How well do first-principles methods describe BaPrMn2O6 (P4/mmm)?

Lattice constant a. Calculations give 3.943 Å with PBE+U. Experiment gives 3.903 Å (295 K, powder neutron diffraction), 3.904 Å (295 K, powder X-ray diffraction) and 3.889 Å (single crystal, 295 K, single-crystal neutron diffraction).

Lattice constant c. Calculations give 7.885 Å with PBE+U. In the lab it is 7.755 Å (295 K, powder neutron diffraction), 7.732 Å (single crystal, 295 K, single-crystal neutron diffraction) and 7.754 Å (295 K, powder X-ray diffraction).